{"compound": "Sc2YN", "space_group": "R-3m", "system": "neutral Y antisite on the Sc site, 36-atom cell", "method": "DFT-LDA", "electronic DOS in a window of about ±0.4 eV centered on the Fermi energy [states/eV per atom]": 0.972}
{"compound": "Hf3TaRu4", "space_group": "P4/mmm", "system": "Zr substituting for Hf (site 2 of 2), 1 in 12", "method": "HSE", "electronic DOS in a window of about ±0.4 eV centered on the Fermi energy [states/eV per atom]": 0.422}
{"compound": "Cu4Ba3P4", "space_group": "P-3m1", "system": "neutral interstitial B atom, 33-atom cell", "method": "HSE", "electronic DOS in a window of about ±0.4 eV centered on the Fermi energy [states/eV per atom]": 0.203}
{"compound": "IrTi4Zr", "space_group": "C2/m", "method": "GGA-PBEsol", "electronic DOS in a window of about ±0.4 eV centered on the Fermi energy [states/eV per atom]": 1.223}
{"compound": "Mo3TaSe6Te2", "space_group": "P-6m2", "system": "Mo-site Bi (site 1 of 2), 1 in 12", "method": "DFT-LDA", "remark": "doubtful: the cells may differ in a second way, such as a distortion that only some of them made, so their differences needn't come from the stated change", "electronic DOS in a window of about ±0.4 eV centered on the Fermi energy [states/eV per atom]": 0.387}
{"compound": "ordered PtS0.25Se1.75", "space_group": "P3m1", "system": "Pt-site Sb (site 4 of 4), 1 in 12", "method": "optB88-vdW", "electronic DOS in a window of about ±0.4 eV centered on the Fermi energy [states/eV per atom]": 0.215}
{"compound": "PbLaO", "space_group": "P4/nmm", "method": "HISS", "remark": "doubtful", "electronic DOS in a window of about ±0.4 eV centered on the Fermi energy [states/eV per atom]": 0.194}
{"compound": "Y2Pt3CuGe4", "space_group": "P-4m2", "system": "neutral Y vacancy, 30-atom cell", "method": "DFT-LDA", "electronic DOS in a window of about ±0.4 eV centered on the Fermi energy [states/eV per atom]": 0.469}
{"compound": "AlZnCuNi", "space_group": "P4mm", "method": "HSE12", "electronic DOS in a window of about ±0.4 eV centered on the Fermi energy [states/eV per atom]": 0.238}
{"compound": "GaAlY4Ca2O2", "space_group": "I4/mmm", "method": "HISS", "electronic DOS in a window of about ±0.4 eV centered on the Fermi energy [states/eV per atom]": 0.359, "isotropic shear modulus μ (Hill approximation) [GPa]": 60.65, "Young's modulus (Voigt–Reuss–Hill average) [GPa]": 145.5, "ω_max(Γ) of the simulation cell [cm^-1]": 418.2, "Poisson's ratio (Voigt–Reuss–Hill average)": 0.200, "longitudinal acoustic velocity (polycrystalline average) [km s⁻¹]": 6.013}
{"compound": "diiron silicide", "space_group": "P-3m1", "method": "BEEF-vdW", "electronic DOS in a window of about ±0.4 eV centered on the Fermi energy [states/eV per atom]": 0.623, "electron spin polarization in an energy window around EF [%]": 28.84, "maximum local spin moment [Bohr magnetons]": 2.555}
{"compound": "half-Heusler MnPtSn", "space_group": "F-43m", "method": "r2SCAN+rVV10", "electronic DOS in a window of about ±0.4 eV centered on the Fermi energy [states/eV per atom]": 0.523, "electron spin polarization in an energy window around EF [%]": -16.59, "maximum local spin moment [Bohr magnetons]": 4.025, "measured": "ordered moment 3.52 μB (cubic half-Heusler, for Mn, 2 K, powder neutron diffraction)"}
{"compound": "CoNi3Al4", "space_group": "Pmmm", "system": "Sn substituting for Al (next to 4 Co and 4 Ni), 1 in 16", "method": "OFR2", "electronic DOS in a window of about ±0.4 eV centered on the Fermi energy [states/eV per atom]": 0.495, "electron spin polarization in an energy window around EF [%]": -2.73, "net spin magnetization integrated over the cell [Bohr magnetons]": 2.064, "maximum local spin moment [Bohr magnetons]": 0.519}
{"compound": "Al2Zr8C3N3", "space_group": "P-3m1", "method": "r2SCAN+rVV10+SOC", "electronic DOS in a window of about ±0.4 eV centered on the Fermi energy [states/eV per atom]": 0.266}
{"compound": "Ag6SrBa2", "space_group": "P6/mmm", "method": "TASK", "electronic DOS in a window of about ±0.4 eV centered on the Fermi energy [states/eV per atom]": 0.341}
{"compound": "Ta3Ni2", "space_group": "I4/mmm", "method": "r2SCAN+SOC", "electronic DOS in a window of about ±0.4 eV centered on the Fermi energy [states/eV per atom]": 0.740}
{"compound": "Mo3Ir", "space_group": "Pm-3n", "system": "Pb substituting for Ir, 6.25% Pb", "method": "HSEsol", "electronic DOS in a window of about ±0.4 eV centered on the Fermi energy [states/eV per atom]": 0.855}
{"compound": "CuPb2O3", "space_group": "Immm", "method": "HSE", "electronic DOS in a window of about ±0.4 eV centered on the Fermi energy [states/eV per atom]": 0.116}
{"compound": "niobium monosulfide", "space_group": "P3m1", "system": "Nb-site Na, 1 in 18", "method": "HSE", "remark": "doubtful: the cell isn't fully relaxed", "electronic DOS in a window of about ±0.4 eV centered on the Fermi energy [states/eV per atom]": 0.460}
{"compound": "Zn8CuHf3", "space_group": "Cm", "method": "HSE", "electronic DOS in a window of about ±0.4 eV centered on the Fermi energy [states/eV per atom]": 0.476}
{"compound": "Ba3Pt7B2", "space_group": "C2/m", "system": "Ga substituting for B, 1 in 6", "method": "HSE12", "electronic DOS in a window of about ±0.4 eV centered on the Fermi energy [states/eV per atom]": 0.203}
{"compound": "Nb4Ba3KO12", "space_group": "P4/mmm", "system": "O-site C (site 3 of 3), 1 in 24", "method": "WC", "electronic DOS in a window of about ±0.4 eV centered on the Fermi energy [states/eV per atom]": 0.185}
{"compound": "MoTiS2Se2", "space_group": "P3m1", "system": "S-site Cl (next to 3 Ti), 1 in 8", "method": "HISS", "electronic DOS in a window of about ±0.4 eV centered on the Fermi energy [states/eV per atom]": 0.198}
{"compound": "Ga8MnY2", "space_group": "Cmmm", "system": "Y-site La, 1 in 6", "method": "v2-sregTM", "electronic DOS in a window of about ±0.4 eV centered on the Fermi energy [states/eV per atom]": 0.448, "electron spin polarization in an energy window around EF [%]": -25.88, "net spin magnetization integrated over the cell [Bohr magnetons]": 5.499, "maximum local spin moment [Bohr magnetons]": 2.045}
{"compound": "Pt2ZrS2Se4", "space_group": "P3m1", "method": "DFT-LDA", "electronic DOS in a window of about ±0.4 eV centered on the Fermi energy [states/eV per atom]": 0.180}
{"compound": "Co3ZrSi2", "space_group": "C2/m", "method": "TASK", "electronic DOS in a window of about ±0.4 eV centered on the Fermi energy [states/eV per atom]": 0.620}
{"compound": "V3B2", "space_group": "P4/mbm", "system": "B-site Br, 1 in 12", "method": "HSE", "electronic DOS in a window of about ±0.4 eV centered on the Fermi energy [states/eV per atom]": 0.255}
{"compound": "Co2La3Ge4", "space_group": "C2/m", "system": "Ge-site As (3-fold site), 1 in 12", "method": "HISS", "electronic DOS in a window of about ±0.4 eV centered on the Fermi energy [states/eV per atom]": 0.311}
{"compound": "Pt3TeSSe4", "space_group": "P3m1", "method": "r2SCAN+rVV10", "electronic DOS in a window of about ±0.4 eV centered on the Fermi energy [states/eV per atom]": 0.230}
{"compound": "SnZrS2Te2", "space_group": "P3m1", "method": "rVV10", "electronic DOS in a window of about ±0.4 eV centered on the Fermi energy [states/eV per atom]": 0.440}
{"compound": "Hf3Si2", "space_group": "P4/mbm", "system": "Pd substituting for Si, 12.5% Pd", "method": "DFT-LDA", "electronic DOS in a window of about ±0.4 eV centered on the Fermi energy [states/eV per atom]": 0.759}
{"compound": "Cu3Ir4O12", "space_group": "Im-3", "system": "Cu-site Sn, 1 in 6", "method": "HSE", "electronic DOS in a window of about ±0.4 eV centered on the Fermi energy [states/eV per atom]": 0.320}